MoSSe (P-6m2)
functional: vdW-DF-cx
atomic volume: 18.7 A^3/atom

Al2PAs (P-4m2), on the lattice of Ga2PAs
functional: PET-OMAD-S (machine-learned potential)
remark: without LO-TO splitting
maximum zone-center phonon frequency (no LO-TO splitting): 442 cm-1

LuTaO4 (I-4m2), in the ScTaO4 lattice
functional: MACE-MPA-0 (machine-learned potential)
K0: 220 GPa

ZrGe (Fm-3m)
functional: SCAN
theoretical band gap Eg: 0.00 eV
experiment: ZrGe (Pnma): band gap = 0 eV (metallic, no gap)

Cu2SSe (P-6m2), pressurized to 6 GPa
functional: SevenNet-0 (machine-learned potential)
atomic volume: 17.5 A^3/atom

AuCdSn2 (P-3m1), (10-10)-plane biaxial strain: +3%, cell clamped out of plane
functional: PET-OMat-S (machine-learned potential)
strain-induced change in total energy: 13.00 meV atom⁻¹
avg. in-plane stress (+ = tension): 2.407 GPa

CdBeSSe (P3m1)
functional: PBE+D3(BJ)
K0: 63 GPa

W3MoS8 (P-6m2), biaxial ε∥ = +1.5%, (0001) plane
functional: PBE+D3(BJ)
electron band mass: 0.64 mₑ

Zr2VCo3Si3 (Amm2), in the Zr2VRu3Si3 lattice
functional: GGA-PBE
mean density of states in a window of roughly ±0.2 eV centred on EF: 0.838 states/eV per atom
spin polarization near the Fermi level: -28.71 %
largest single-site spin moment (m_max): 0.448 μB

Cr3Ge (Pm-3n)
functional: PW91
mean density of states in a window of roughly ±0.2 eV centred on EF: 0.744 states/eV per atom

Ga3P2As (P3m1)
functional: GGA-PBEsol
atomic volume: 20.9 A^3/atom

In2Ga3N5 (R3m)
functional: PET-OMat-S (machine-learned potential)
remark: without LO-TO splitting
maximum zone-center phonon frequency (no LO-TO splitting): 665 cm-1

AgZn (R-3m)
functional: MACE-MPA-0 (machine-learned potential)
relative energy E_rel vs. the CsCl-type polymorph: 8.50 meV atom⁻¹

Sb2Te3 (R-3m)
functional: PBE+D3(BJ)
C44: 38.06 GPa

BaMgAsCl (P4/nmm)
functional: SCAN
mean density of states in a window of roughly ±0.2 eV centred on EF: 0.107 states/eV per atom

B4Sb3P (P-43m)
functional: GGA-PBE
formation energy per atom: 0.27 eV atom⁻¹

AuNiIn8 (C222)
functional: MACE-MPA-0 (machine-learned potential)
atomic volume: 24.4 A^3/atom

InAl2P3 (P3m1)
functional: PET-MAD-S 1.6 (machine-learned potential)
shear modulus (VRH average): 39.50 GPa
Hill Young's modulus EH: 100.7 GPa
C11: 134.5 GPa
C12: 47.99 GPa
C13: 38.94 GPa
C33: 148.2 GPa

PtCuSn2 (Pnnm), biaxial ε∥ = +1.5%, (001) plane
functional: PET-OMAD-S (machine-learned potential)
strain-induced change in total energy: 4.014 meV atom⁻¹
avg. in-plane stress (+ = tension): 2.242 GPa

GaInAsSb (Pmm2), +1% uniaxial strain along [010]
functional: GGA-PBE
theoretical band gap Eg: 0.00 eV

MgCd3Se4 (Amm2)
functional: GGA-PBE
remark: without LO-TO splitting
maximum zone-center phonon frequency (no LO-TO splitting): 264 cm-1

Mg4SeTe3 (P3m1), biaxial ε∥ = -0.5%, (0001) plane
functional: SevenNet-l3i5 (machine-learned potential)
atomic volume: 32.3 A^3/atom

alpha-Al
functional: GGA-PBE
atomic volume: 16.5 A^3/atom
experiment: volume = 16.41 Å³/atom (diffraction)

GeSb2Te4, two-dimensional structure
functional: HSE06@PBE
remark: doubtful
ionisation energy: 4.61 eV

PTaC2 (P3m1)
functional: PET-MAD-S 1.6 (machine-learned potential)
remark: doubtful: it relaxed to a cell whose proportions differ from the given one's by over 8%
C11: 280.8 GPa
C12: 90.44 GPa
C13: 1.37 GPa
C33: -0.04 GPa
C44: -0.44 GPa

ZrMoN2 (P-3m1), (11-20)-plane biaxial strain: +1.5%, cell clamped out of plane
functional: GGA-PBEsol
mean density of states in a window of roughly ±0.2 eV centred on EF: 0.327 states/eV per atom

Sn4ZrGe3 (P3m1)
functional: SevenNet-l3i5 (machine-learned potential)
K0: 55 GPa

Pd4GeSi3 (R3)
functional: PET-OMat-S (machine-learned potential)
C11: 179.0 GPa
C12: 112.7 GPa
C13: 113.2 GPa
C33: 146.8 GPa
C44: 0.29 GPa

Hf2Ti2N3 (R3m), in the Hf2Zr2N3 lattice
functional: DFT-LDA
mean density of states in a window of roughly ±0.2 eV centred on EF: 0.704 states/eV per atom

Cu2MnSn (Cmcm), biaxial ε∥ = -1.5%, (100) plane
functional: DFT-LDA
total magnetic moment per atom: 0.91 Bohr magnetons per atom
experiment: unstrained Cu2MnSn (L2_1, Fm-3m): saturation moment per atom = 1.03 μB

Li2Co3SbO8 (R-3m)
functional: PET-MAD-S 1.6 (machine-learned potential)
atomic volume: 9.6 A^3/atom

WGeSi (Cmcm), +1.6% [100] uniaxial strain, lateral dimensions fixed
functional: SCAN
remark: doubtful
mean density of states in a window of roughly ±0.2 eV centred on EF: 0.091 states/eV per atom